ErNiSi2 (Cmcm); r²SCAN; per-atom electron population of the occupied Er(5d) states 2.3; occupied Er 5d band centre relative to E$_F$ -3.12 eV; per-atom electron population of the occupied Ni(3d) states 8.9; occupied Ni 3d band centre relative to E$_F$ -2.75 eV; per-atom electron population of the occupied Si(3p) states 2.9; occupied Si 3p band centre relative to E$_F$ -3.96 eV
PdRhZr$_6$ (R-3, No. 148); r²SCAN; absorptive part of the interband relative permittivity at 0.5 eV 105; absorptive part of the interband relative permittivity at 0.75 eV 68; absorptive part of the interband relative permittivity at 1 eV 51; absorptive part of the interband relative permittivity at 1.25 eV 43; absorptive part of the interband relative permittivity at 1.5 eV 36; absorptive part of the interband relative permittivity at 2 eV 27
SnSbF6 (Fm-3m); r²SCAN; reflectivity (450 nm) 5 %; reflectivity (550 nm) 6 %; reflectivity (633 nm) 1 %; reflectivity (650 nm) 0.0 %
InTl$_4$Br$_7$ (C2/m, No. 12); HSE; theoretical smallest direct gap 2.66 eV; theoretical E$_g$ (with SOC) 2.61 eV; theoretical smallest same-k valence-to-conduction gap with SOC 2.63 eV
Pd6CuIn5 (Immm); r²SCAN; spectral extent of optical hyperbolicity 0.00 eV; mean imaginary part of the interband dielectric function from 800 to 2500 nm 12
Yb2Ti2O7 (Fd-3m); r²SCAN; incompressibility 203 GPa [experiment: bulk modulus 219 GPa (high-pressure X-ray diffraction)]
GaIn$_6$Ca (P4/mmm, No. 123); r²SCAN; per-atom electron population of the occupied In(5s) states 1.3; occupied In 5s band centre relative to E$_F$ -4.73 eV; per-atom electron population of the occupied In(5p) states 1.9; occupied In 5p band centre relative to E$_F$ -3.19 eV; per-atom electron population of the occupied Ga(4s) states 1.4; occupied Ga 4s band centre relative to E$_F$ -4.96 eV
Hf2Pt2Au (P4/mbm); r²SCAN; reflectivity (450 nm) 42 %; reflectivity (550 nm) 46 %; reflectivity (633 nm) 47 %; reflectivity (650 nm) 49 %